Compound; Symmetry; Case; Functional; Remark; Result; lab value
La2O2(O2); C2/m; -; hybrid DFT (HSE06); -; "calculated least direct gap 5.39 eV; density 6.14 g/cm³; energy above competing phases -44 meV/atom"; -
inverse perovskite Sc3AlC; -; -; DFT-PBEsol; -; energy of formation -0.62 eV per atom; -
(01-12) Mn3WO6 surface; R-3; -; PET-MAD, on structures that it relaxed and DFT didn't; on (01−12), O next to Mn, H to Mn and O; "barrier to splitting adsorbed H2O by a learned potential, which relaxed the structures 0.32 eV; transition-state energy for splitting H2O by a learned potential, which relaxed the structures -1.30 eV"; -
(10-14) Pd15P2 surface; R-3; -; r²SCAN+rVV10; -; work function 5.01 eV; -
CaTlBi2; P4/mmm; (100) surface; r²SCAN+rVV10; -; surface energy 0.51 J/m²; -
(01-12) NiPtO2 surface; R-3m; -; PET-MAD, on structures that it relaxed and DFT didn't; on (01−12), O next to Ni, H to O; "barrier to splitting gaseous H2O by a learned potential, which relaxed the structures 0.30 eV; barrier to splitting adsorbed H2O by a learned potential, which relaxed the structures 0.77 eV; transition-state energy for splitting H2O by a learned potential, which relaxed the structures 0.30 eV; energy of H2O's fragments side by side by a learned potential, which relaxed the structures 0.29 eV"; -
Ti3Sb; Pm-3n; -; DFT (r2SCAN); -; bulk modulus 120 GPa; -
NbPd15B8; Cm; -; DFT (r2SCAN); -; "density 9.56 g/cm³; energy above competing phases 98 meV/atom; cohesive energy 5.13 eV/atom; states at Fermi level 0.33 per eV per atom"; -
Sr24Hf5TiO36; P-3; -; DFT (r2SCAN); -; net moment 0.00 μB per atom; -
NiSi2; Fm-3m; -; DFT (r2SCAN); -; "density 4.89 g/cm³; cohesive energy 5.01 eV/atom; states at Fermi level 0.268 per eV per atom"; density = 4.89 g/cm³ (cubic)
BiTaO4; P-1; (001) surface; band alignment in G0W0 (on r²SCAN's bands); about 0.5 eV less on a face of like energy; barrier for electrons from CdTe by G0W0 at the most stable face 1.76 eV; -
Zn8SbO5(BO3)2(OH)3; P1; no spin; r²SCANh; -; energy of formation -1.69 eV per atom; -
CuAlSeS; I212121; -; r²SCAN+rVV10; -; volume 19.7 Å³ per atom; -
(111) Fe3Co surface; P4/mmm; -; DFT (r2SCAN); -; work function 4.92 eV; -
GeV2O6; P-1; -; r²SCAN+U; -; energy of formation -2.22 eV per atom; -
Ag3Sn3Ge2P6; I-43m; -; DFT (r2SCAN); -; "density 5.37 g/cm³; energy above competing phases 57 meV/atom; cohesive energy 3.33 eV/atom"; -
Sc3Cu3Sb4; I-43d; -; hybrid DFT (HSE06); -; calculated band gap 0.56 eV; -
CdSO4; Cmcm; -; hybrid DFT (HSE06); -; volume 13.4 Å³ per atom; CdSO4 (Pmn21): volume = 12.12 Å³/atom (diffraction)
(10-12) Ti2Ga surface; P63/mmc; -; DFT (r2SCAN); -; surface energy 2.05 J/m²; -
spinel CdGa2O4; Fd-3m; -; hybrid DFT (HSE06); -; calculated least direct gap 3.55 eV; band gap = 3.5 eV (powder, diffuse reflectance)
(103) Tc2Ge surface; I4/mmm; -; DFT (r2SCAN); -; work function 4.79 eV; -
FeAl5; I4/mcm; -; DFT (r2SCAN); -; "elongation of the equilibrium shape 1.07; flatness of the equilibrium shape 1; mean surface energy of the equilibrium shape 1.37 J/m²; formation energy of a 5 nm particle 0.063 eV per atom; sphericity of the equilibrium shape 0.97"; -
Ba2ThO4; Pbam; -; hybrid DFT (HSE06); -; volume 19.2 Å³ per atom; -
Y5Al3C4; P4/mbm; -; r²SCAN+rVV10; -; bulk modulus 109 GPa; -